Simulation summary

BaSrAu3 in Amm2, at 2 GPa by DFT-r2SCAN => calculated band gap 0.0 eV
Fr₃CuAg₂Bi₂ in P-1, P-1 atomic arrangement with 67% mixed pairs by HSE12 => calculated band gap 1.6 eV
TiNiZn₅ in P4/mmm, +2.4% (001) biaxial strain by revTPSS => calculated band gap 0.0 eV
Nb₃Ir₂ in P4/mmm, at the lattice parameters of V₃Ir₂ by DFT (LDA) => calculated band gap 0.0 eV [experiment: unstrained Nb0.6Ir0.4 (alloy): band gap = 0 eV (a metal, no gap)]
C₅H₈Cl₈Nb₂O₅ in P2₁/c by HSE06+D3(BJ) => calculated band gap 3.5 eV
SbSe₂ in C2/m, -1% (001) biaxial strain by GW (G0W0@r²SCAN) => calculated band gap 1.2 eV
Cs₃SO₄F in I4/mcm by HSE12s => calculated band gap 7.3 eV
FeIr₃ in Pm-3m by DFT-HSE06 => calculated band gap 0.0 eV
MgPb₃TeS₂Se in P1, under 0.5 GPa pressure by SCAN0 => calculated band gap 1.8 eV
ordered Hf₀.₅Ti₀.₅TaO₄ in P2/m, under 7.5 GPa pressure by DFT-r2SCAN => calculated band gap 0.0 eV
LiAgHgSiS₄ in Pc by DFT-r2SCAN => calculated band gap 1.7 eV
Ag2CdPbO4 in P2/m by DFT-PBEsol (remark: doubtful: it relaxed to a cell whose proportions differ from the given one's by over 8%) => calculated band gap 0.0 eV
Cs₃TaSe₄ in I-42m by AM05 => calculated band gap 2.3 eV
BaCaZnBi₂ in Cmc2₁ by DFT-HSE06 => calculated band gap 0.4 eV
C₂₄H₅₆BiI₉N₄ in P-1 by DFT-HSE06 => calculated band gap 2.9 eV [experiment: optical gap = 1.58 eV (absorption onset)]
CH₃PbNO in Pnma by DFT-PBEsol => calculated band gap 3.8 eV
TiZr₂C₂ in Immm by DFT-HSE06 => calculated band gap 0.0 eV
Pb3Sn3SSe5 in P3m1 by M06-SX => calculated band gap 0.4 eV
Sb₂STe₂ in P2/m, uniaxial [010] strain of -1% by HLE17 => calculated band gap 0.6 eV
Hf2ReCo3 in P63/mmc by DFT-HSE06 => calculated band gap 0.0 eV
USiS in P4/nmm, +1.6% biaxial strain in the (001) plane by LDA (VWN) => calculated band gap 0.0 eV
Pb₃ZrTi₂O₉ in P4/mmm, under 3 GPa pressure by DFT-PBEsol => calculated band gap 1.6 eV
SnSb₃ in R-3m, uniaxial [11-20] strain of +2% by DFT-HSE06 => calculated band gap 0.0 eV
C14H14Cl2CdN2O in P-1 by DFT (LDA) => calculated band gap 2.0 eV